Task: estimate the M08-SO result for Zr3SSe5 in P3m1.
Answer: calculated lowest direct bandgap 4.072 eV

Q: What does HISS give for tungstia in P-421m?
A: The calculated lowest direct bandgap is 3.216 eV.
As measured, WO3 (P21/c) has a smallest direct gap of 3.5 eV (direct optical gap, photoelectrochemical).

Task: estimate the DFT-PBEsol result for magnesium carbodiimide in R-3m (uniaxial [0001] strain of +1%).
Answer: calculated lowest direct bandgap 4.541 eV

Task: estimate the M06 result for ordered In0.5Ga0.25Al0.25P in Cm (biaxially strained by -3.6% in the (100) plane, cell otherwise fixed).
Answer: calculated lowest direct bandgap 2.559 eV

Task: estimate the TM result for Li2AgAuZrS4 in I222.
Answer: calculated lowest direct bandgap 1.966 eV

Task: estimate the DFT-HSE06 result for Zn2SeTe in P3m1 (at 1 GPa).
Answer: calculated lowest direct bandgap 1.487 eV
Measurements on ZnSe0.5Te0.5 (alloy, F-43m) at ambient pressure find a band gap of 2.12 eV.

Q: What does DFT-HSE06 give for Ba2BiTaO6 in C2/m (+1% equibiaxial strain in (100))?
A: The calculated lowest direct bandgap is 3.571 eV.
Experiment gives Ba2BiTaO6 (R-3) a band gap of 3.2 eV (film, 40 nm, optical absorption).

Task: estimate the HISS result for Sr4O2SBr2 in C2/m.
Answer: calculated lowest direct bandgap 4.105 eV